Compound; Symmetry; System; Functional; Remark; Result; expt.
GaAsO4; P-43n; gap: G0W0; the Bethe-Salpeter equation (on r²SCAN's bands, from G0W0's gap); -; computed photon energy of the first bright exciton (counted from G0W0's gap) 6.67 eV; -
CsRbCu2Se2; P21/m; -; r²SCAN+rVV10; -; formation energy -0.81 eV/atom; -
Ba3TaAs3O; Pnma; -; r²SCAN+rVV10; -; computed band gap 1.33 eV; -
Tl2HfSe3; P21/m; -; r²SCAN+rVV10; -; "density 8.22 g/cm³; energy above competing phases -10 meV/atom; cohesive energy 4.28 eV/atom"; -
ZnCN2; R3m; -; DFT (r2SCAN); -; "density 3.57 g/cm³; energy above competing phases 62 meV/atom; cohesive energy 4.75 eV/atom"; -
KF; Fm-3m; -; DFT (r2SCAN); -; volume 18.8 Å³/atom; volume = 19.11 Å³/atom (diffraction)
Li3PdTl2; P4/mmm; -; DFT (r2SCAN); -; formation energy -0.31 eV/atom; -
CaTe; F-43m; no spin; r²SCAN+rVV10; -; volume 43.8 Å³/atom; CaTe (Fm-3m): volume = 31.93 Å³/atom (diffraction)
IrAsTe; P213; -; r²SCAN+D4; -; computed least direct gap 1.62 eV; -
YMgCdIn; F-43m; -; DFT (r2SCAN); -; "phonon-limited resistivity at 300 K along the best direction in r2SCAN 21.13 μΩ cm; ratio of the highest to the lowest resistivity by direction in r2SCAN 1; phonon-limited resistivity at 77 K by Ziman's formula in r2SCAN 4.23 μΩ cm; rise of the phonon-limited resistivity with temperature at 300 K in r2SCAN 0.348 % per K; Drude lifetime of the electrons at 300 K in r2SCAN 13.5 fs; plasma energy in r2SCAN 4.14 eV"; -
BiSbO2I2; Cm; -; r²SCAN+rVV10; -; volume 24.6 Å³/atom; -
Pb3Zn4S4; P3m1; wavelength: 555, thickness: 200; PBEsol, for the best-conducting or the mean polarisation; above a zero of ε1 at 2.74 eV that is too damped to count; energy of the lowest plasmon for the best-conducting or the mean polarisation 15.11 eV; -
(H3O)PbI3; Ama2; -; DFT (r2SCAN); -; "density 4.46 g/cm³; cohesive energy 2.75 eV/atom"; -
TcP; P-6m2; -; DFT (r2SCAN); -; computed band gap 0.00 eV; -
SrGeH6; R-3m; -; r²SCAN+rVV10; -; magnetic moment 0.00 μB/atom; -
Ru2ZnB; Amm2; -; isotropic Eliashberg theory in r²SCAN; -; superconducting temperature by isotropic Eliashberg theory in r2SCAN 0.0 K; -